Cs2Cr2HCl5 (Cc, #9)
functional: r2SCAN+U+rVV10
maximum local magnetic moment: 2.85 μ_B
Js: 0.00 T
E(lowest non-FM order) − E(FM): -22.1 meV per magnetic atom

LiBa3Cu2P3 (P-62m, #189)
functional: HSE06 hybrid DFT
calculated E_gap: 0.91 eV

Rb2CuRhBr6 (C2/m, #12)
functional: r2SCAN+rVV10
E_f: -1.08 eV/atom

rutile hafnia (P42/mnm, #136)
functional: r2SCAN+rVV10
elastic shear modulus: 108 GPa
E: 281 GPa
measured: HfO2 (P21/c): shear modulus = 109.2 GPa (powder, sonic resonance at room temperature); HfO2 (phase not stated): Young's modulus = 220 GPa

Hf2GeO6 (C2/c, #15)
functional: r2SCAN meta-GGA
density: 8.95 g cm⁻³
energy of cohesion: 6.86 eV/atom

CuMn2InTe4 (I-42m, #121)
functional: r2SCAN linear response, mean field
mean-field T_N from linear-response exchange constants: 221 K

V2MnSi2 (P4/mbm, #127)
functional: r2SCAN meta-GGA
volume: 13.0 A^3/atom

K2Mn4As3F (I-4m2, #119)
functional: r2SCAN+rVV10
volume: 22.1 A^3/atom